Task: estimate the r2SCAN+rVV10 result for Ca4IrN3 (C2/m, #12).
Answer: volume per atom 17.9 Å³/atom

Task: estimate the r2SCAN+rVV10 result for SrS4O13 (C2/c, #15).
Answer: volume per atom 14.5 Å³/atom

Task: estimate the r2SCAN+rVV10 result for InGeTe (R-3m, #166).
Answer: volume per atom 31.1 Å³/atom

Q: What does r2SCAN+rVV10 give for Hg2Mo3Te3 (Cmcm, #63)?
A: The volume per atom is 25.5 Å³/atom.

Task: estimate the r2SCAN+rVV10 result for KSn2Sb2 (R-3m, #166).
Answer: volume per atom 33.2 Å³/atom

Task: estimate the r2SCAN result for La3Th (Pmmm, #47).
Answer: volume per atom 35.5 Å³/atom

Task: estimate the r2SCAN+rVV10 result for BaMgSi (P4/nmm, #129).
Answer: volume per atom 28.0 Å³/atom
Experiment gives it a volume of 27.88 Å³/atom (diffraction).

Q: What does r2SCAN+rVV10 give for K3SbTe3 (P213, #198)?
A: The volume per atom is 39.1 Å³/atom.
Experimentally, it has a volume of 40.09 Å³/atom (diffraction).

Task: estimate the r2SCAN+rVV10 result for boron monosulfide (P-3m1, #164).
Answer: volume per atom 13.9 Å³/atom

Q: What does r2SCAN+rVV10 give for ordered K0.5Li0.5F (Pbca, #61)?
A: The volume per atom is 13.5 Å³/atom.

Q: What does r2SCAN give for RuBe3 (Fm-3m, #225)?
A: The volume per atom is 9.4 Å³/atom.

Q: What does r2SCAN+rVV10 give for CaBiI (Cmcm, #63)?
A: The volume per atom is 36.5 Å³/atom.

Q: What does r2SCAN+rVV10 give for Rb2AuBrF8 (Immm)?
A: The volume per atom is 16.4 Å³/atom.

Q: What does r2SCAN+rVV10 give for SiClF2 (P-1, #2)?
A: The volume per atom is 19.0 Å³/atom.

Task: estimate the r2SCAN+rVV10 result for Sr3B2Se6 (R-3c, #167).
Answer: volume per atom 26.4 Å³/atom

Task: estimate the r2SCAN+rVV10 result for Sr2PtGaGe2 (Imm2, #44).
Answer: volume per atom 23.7 Å³/atom